Computed values

* NiSbS (space group P213, no. 198): r2SCAN D(E) averaged from about 0.4 eV below to about 0.4 eV above EF 0.442 states/eV per atom
* molybdenum chromium nitride Mo3CrN4 (space group P-6m2, no. 187), (11-20) slab, 5.6 Å thick: r2SCAN (remark: doubtful) WF 4.25 eV
* Ru (space group Fm-3m), (111) surface, 6.6 Å film: LDA D(E) averaged from about 0.2 eV below to about 0.2 eV above EF 0.999 states/eV per atom
* FePdNi (space group Imm2), (010) surface, 3.5 Å film: MACE-MPA-0 (machine-learned potential) E_surf 1.80 J m-2
* rock-salt SiC (001) (space group Fm-3m, no. 225), 12.2 Å thick: PW91 D(E) averaged from about 0.2 eV below to about 0.2 eV above EF 0.240 states/eV per atom
* iridium platinum palladium silicide IrPt2PdSi4 (space group Pm, no. 6), Al substituting for Si (site 4 of 4), 25% Al doping: PBE D(E) averaged from about 0.4 eV below to about 0.4 eV above EF 0.243 states/eV per atom
* ScInAlN3 (space group P-3m1), Ti substituting for Sc, 1 in 8: PBEsol (remark: doubtful) total spin moment ms of the cell 0.124 Bohr magnetons, highest spin magnetic moment among all atomic sites 0.059 Bohr magnetons
* Cd6S5Te (space group P1, no. 1): MS2 average electron effective mass 0.13 m0
* 4H-GaSe, Zn substituting for Ga (site 4 of 4), 1/24 substitution: PBE+D3(BJ) (remark: doubtful) total spin moment ms of the cell 0.122 Bohr magnetons, highest spin magnetic moment among all atomic sites 0.013 Bohr magnetons
* KCs3Cl2I2 (space group I4/mmm, no. 139): r2SCAN (remark: doubtful: the cell and its end members may not have kept one structure) enthalpy of mixing ΔH_mix from the P4/mmm end members K2ClI and Cs2ClI 21.62 meV/atom
* SrBaPI (11-20) (space group R3m, no. 160), 4.6 Å thick: PBEsol E_surf 0.51 J m-2
* gamma-CuTi (100) (space group P4/nmm, no. 129), 7.8 Å thick: PBEsol WF 3.61 eV
* Hf3Ti (space group Imm2): PBE D(E) averaged from about 0.4 eV below to about 0.4 eV above EF 1.064 states/eV per atom, ħω_p (directional average) 3.785 eV, ⟨ρλ⟩ (orientational average) 13.95 10⁻¹⁶ Ω m², ΔH_mix from the P63/mmc end members Hf and Ti 29.06 meV/atom
* Pd-Ir-Co compound PdIr3Co12 (space group P-6m2, no. 187): PBEsol crystallographic density Dx 12.45 g cm⁻³, avg. NN distance rNN 2.458 Å, lattice parameter a 5.151 Å, unit cell dimension c 8.074 Å, average bond length from Ir to its 12 closest atoms 2.579 Å, average bond length from Pd to its 12 closest atoms 2.590 Å
* GaAlN2 (space group R3m), (11-20) surface, 9.4 Å film: WC electron affinity 3.65 eV
* TlLuPI (space group R3m, no. 160), 2D slab, number of layers: 2: rev-vdW-DF2 cleavage energy Ecl 0.27 J m-2
* Nb-W compound NbW6 (space group C2/m, no. 12), (110) slab, 4.4 Å thick: PBEsol D(E) averaged from about 0.2 eV below to about 0.2 eV above EF 1.065 states/eV per atom
* vacancy-ordered double perovskite PtCs2I6 (111), 19.5 Å thick: r2SCAN electron affinity 4.75 eV
* Co-Cu compound CoCu2 (space group I4/mmm, no. 139): PBE mean atomic volume 11.6 Å³/atom
* Ag, (0001) surface slab, thickness ≈ 12 Å: PBE (remark: doubtful) D(E) averaged from about 0.2 eV below to about 0.2 eV above EF 0.291 states/eV per atom
* GeSc2Te4 (100) (space group I-4m2, no. 119), 8.7 Å thick: HSE06 ionization energy 4.92 eV
* cerium iridium phosphide CeIr2P2 (space group P4/nmm, no. 129): PET-OMat-S (machine-learned potential) formation energy -1.06 eV atom⁻¹
* ordered Cd0.25Zn0.75O (11-20) (space group P3m1, no. 156), 8.4 Å thick: PBE0+D3(BJ)-ATM theoretical bandgap 3.11 eV; vs measured: Cd0.25Zn0.75O (alloy, P63mc): band gap = 2.46 eV (film, near-band-edge luminescence)
* ruthenium nickel silicide RuNi2Si6 (space group Immm, no. 71), (110) slab, 9.5 Å thick: PET-OMat-S (machine-learned potential) E_surf 1.19 J m-2